Calculated properties

Crystal & Symmetry & System & Functional & Remark & Result & experimental value \\
\hline
Co$_{3}$Pt$_{3}$NiSn intermetallic & Amm2, No. 38 & - & PBEsol & - & heat of formation -0.1 eV/atom & - \\
Ba3MgTa2S9 & P-3m1 & - & TASK & - & electron effective mass 0.32 m₀ & - \\
Mg$_{2}$SnSiN$_{4}$ & I$\bar{4}$, No. 82 & - & DSH & - & calculated band gap 4.1 eV & - \\
aluminum nitride & F$\bar{4}$3m, No. 216 & at 12 GPa & LAK & - & V/N 10 Å^3/atom & AlN (P63mc) at ambient pressure: volume 10.43 Å³/atom (diffraction) \\
TaMo$_{2}$C$_{2}$ (tantalum molybdenum carbide) & R$\bar{3}$m, No. 166 & - & r2SCAN+rVV10 & - & near-Fermi-level density of states (DOS, window half-width ≈ 0.2 eV) 0.452 states/eV per atom & - \\
Nb6NiCu & Pm-3 & - & r²SCAN & - & V/N 16 Å^3/atom & - \\
B2 barium oxide & - & - & mTASK & - & electron effective mass 0.46 m₀ & BaO (phase not stated): electron mass 0.86 m_e (500 to 700 K, polaron, Hall mobility) \\
CMn2 & C2/m & spins 90° spiral & AM05 & - & near-Fermi-level density of states (DOS, window half-width ≈ 0.4 eV) 1.096 states/eV per atom; largest atomic spin magnetic moment 1.265 Bohr magnetons & - \\
Zr$_{3}$Rh$_{2}$Pt intermetallic & P4/mmm, No. 123 & - & MS-PBEl & doubtful & near-Fermi-level density of states (DOS, window half-width ≈ 0.2 eV) 1.001 states/eV per atom & - \\
CoPt$_{4}$Ni$_{3}$ intermetallic & I4/mmm, No. 139 & at 1.5 GPa & PBEsol & - & relative volume change -0.584 % & - \\
CrVNbN$_{3}$ (chromium vanadium niobium nitride) & I4mm, No. 107 & on the lattice of CrTiNbN3 & r²SCAN & - & near-Fermi-level density of states (DOS, window half-width ≈ 0.2 eV) 0.285 states/eV per atom; spin polarisation of the electronic states near the Fermi level -3.06 %; largest atomic spin magnetic moment 2.542 Bohr magnetons & - \\
KBaAs (potassium barium arsenide) & F$\bar{4}$3m, No. 216 & - & r²SCAN & - & heat of formation -1.0 eV/atom & - \\
Fe3CoPt2Ni2 & Pmmm & -1.5% uniaxial strain along [100] & PBEsol & - & V/N 12 Å^3/atom & - \\
UCo$_{4}$Sn intermetallic & F$\bar{4}$3m, No. 216 & +1.5% uniaxial strain along [111], other dimensions held & PBEsol+SOC & - & near-Fermi-level density of states (DOS, window half-width ≈ 0.2 eV) 1.261 states/eV per atom; strain energy E$_{s}$ 2.892 meV atom⁻¹; uniaxial stress (+ tensile, − compressive) 4.369 GPa & - \\
HfMnAu$_{6}$ intermetallic & C2/m, No. 12 & +1.2% uniaxial strain along [010] & PBEsol & - & distance from Hf to its farthest first-shell neighbor 2.944 Å; average transverse strain -0.497 % & - \\
SrPdAs (strontium palladium arsenide) & P$\bar{6}$m2, No. 187 & - & LAK & - & heat of formation -1.0 eV/atom & - \\